First-principles data

CaMgGe (F-43m) by r2SCAN → compression modulus 45 GPa
GaBAsSb (#160) by PBE (remark: doubtful) → electron effective mass m* 0.31 m₀
hafnium orthosilicate (#3) by mBJ → computed lowest direct band-gap energy E_dir 7.048 eV
Ba3ZrTi2O9 (#164) by PBE → electron effective mass m* 0.61 m₀
Ni3Pd3Sb2 (I-4m2) by PBEsol → E_f -0.25 eV per atom
VW3Si8 (#71) by PET-OMat-S (machine-learned potential) → E_f -0.36 eV per atom
RuCoIr (#156) by PBEsol (remark: not the ground state) → ρ_calc 15.30 g/cm3, average nearest-neighbor distance 2.550 angstrom, lattice parameter a 2.643 angstrom, length of lattice vector c 6.320 angstrom, average of the 12 shortest interatomic distances from the Ir site 2.640 angstrom
ordered Cd0.5Zn0.5O (#26), +3% uniaxial strain along [001], other dimensions held by mBJ → computed lowest direct band-gap energy E_dir 1.762 eV
Mn3Sb4O6F6 (#217) by r2SCAN → net magnetic moment μ 0.26 μB per atom
bct Sn (I4/mmm) by PBE → DOS within ~0.2 eV of E_F 0.539 states/eV per atom, average v_F 14.92 10⁵ m/s, G_VRH 7.18 GPa, Hill Young's modulus E_H 20.46 GPa, elastic modulus C11 57.61 GPa, elastic modulus C12 41.96 GPa; vs observed: Sn (I41/amd): shear modulus = 20.8 GPa (polycrystal, rolled); Sn (β (tetragonal), I41/amd): Young's modulus = 44 GPa
ordered GeSe0.5Te0.5 (#31) by r2SCAN+rVV10 → lattice parameter a 3.972 angstrom, b lattice parameter 11.32 angstrom, length of lattice vector c 4.639 angstrom, ρ_calc 5.604 g/cm3, average nearest-neighbor distance 2.640 angstrom
ordered MgS0.6Se0.4 (#160) by PET-MAD-S 1.6 (machine-learned potential) → frequency of the lowest Γ-point optical mode (negative values denote imaginary frequencies) 40.64 cm-1
Cs2TaNbO6 (Pmm2), -3.6% biaxial strain in the (001) plane by r2SCAN → average volume per atom 17.6 Å³ per atom
TlGaSeTe (#187), -1.5% biaxial strain in the (0001) plane by PBE+D3(BJ) → strain energy E_s 3.229 meV/atom, average in-plane stress (tensile positive) -1.128 GPa
L12 Pt3Sn (#221) by PBEsol → DOS within ~0.2 eV of E_F 0.298 states/eV per atom, average v_F 3.082 10⁵ m/s
yavapaiite-type BaSnP2O8, -4.5% uniaxial strain along [010] by MACE-MPA-0 (machine-learned potential) → average volume per atom 14.7 Å³ per atom; vs observed: unstrained BaSnP2O8 (C2/m): volume = 14.13 Å³/atom (293 K, diffraction)
Au5Cu3Sn8 (#164) by PW91 → DOS within ~0.4 eV of E_F 0.348 states/eV per atom
BaSrTi2O6 (Amm2) by rigid-ion Morse (force field) (remark: doubtful) → average volume per atom 12.4 Å³ per atom
MgSnO2 (#25), Pmm2 order with 67% unlike pairs by LDA → E_f -2.00 eV per atom
Ga5AlP6 (Cm), +4.5% biaxial strain in the (001) plane, other dimensions held by HSE06@PBE → computed lowest direct band-gap energy E_dir 1.831 eV
B2 NiMn (Pm-3m) by PBE → net magnetic moment μ 2.21 μB per atom
ordered Zr0.5Ti0.5SSe (#164) by PBE+D3(BJ) → average volume per atom 21.1 Å³ per atom
molybdenum ditelluride, freestanding sheet by LDA → electron affinity χ 3.94 eV
SnSi5Ge6 (P-4m2), +2.25% shear strain between [110] and [001] by GFN1-xTB (tight binding) → computed lowest direct band-gap energy E_dir 0.302 eV